Q: What does GGA-PBE give for AlLi2Pt [F-43m, #216]?
A: The volume per atom is 13.8 Å³ per atom.
Measurements on it find a volume of 13.47 Å³/atom (diffraction).

Task: estimate the r²SCAN result for aluminum orthoborate [Pbca, #61].
Answer: volume per atom 7.7 Å³ per atom
When AlBO3 (R-3c) is measured, the volume is 7.91 Å³/atom (diffraction).

Task: estimate the HSEsol result for I4RaSr [I4_1/amd, #141].
Answer: volume per atom 45.0 Å³ per atom

Task: estimate the GGA-PBE result for MgSnU [P4/nmm, #129].
Answer: volume per atom 25.5 Å³ per atom

Q: What does HSE06 give for silver nitrite [Imm2, #44]?
A: The volume per atom is 16.4 Å³ per atom.
In experiments on it, the volume is 14.10 Å³/atom (diffraction).

Q: What does r²SCAN give for Fe2GeSe5 [C2, #5]?
A: The volume per atom is 25.6 Å³ per atom.

Task: estimate the r²SCAN result for shandite-type Ni3Pb2Se2 [R-3m, #166].
Answer: volume per atom 18.9 Å³ per atom
Experiment gives it a volume of 18.59 Å³/atom (diffraction).

Task: estimate the r²SCAN+rVV10 result for I3Sr2 [P6_3mc, #186].
Answer: volume per atom 39.6 Å³ per atom

Q: What does GGA-PBE give for GeNi2Si [P2_1/m, #11]?
A: The volume per atom is 13.0 Å³ per atom.

Q: What does r²SCAN give for HT-TiPtGe [Pnma]?
A: The volume per atom is 15.6 Å³ per atom.

Q: What does GGA-PBE give for Sc2Co3Sb2 [R3m]?
A: The volume per atom is 16.4 Å³ per atom.

Q: What does GGA-PBE give for Cu4Se4Ti [R3m, #160]?
A: The volume per atom is 20.6 Å³ per atom.

Task: estimate the r²SCAN result for lithium metagermanate [Aem2, #39].
Answer: volume per atom 11.0 Å³ per atom
In the lab, Li2GeO3 (Cmc21) shows a volume of 10.66 Å³/atom (diffraction).

Task: estimate the GGA-PBE result for AsPd5 [C2/m, #12].
Answer: volume per atom 15.5 Å³ per atom
In experiments on AsPd5 (C2), the volume is 14.81 Å³/atom (diffraction).

Task: estimate the HSEsol result for CuI3Rb2 [Pnma, #62].
Answer: volume per atom 38.6 Å³ per atom

Task: estimate the GGA-PBE result for Sc2Ni2SnTe [C2].
Answer: volume per atom 19.2 Å³ per atom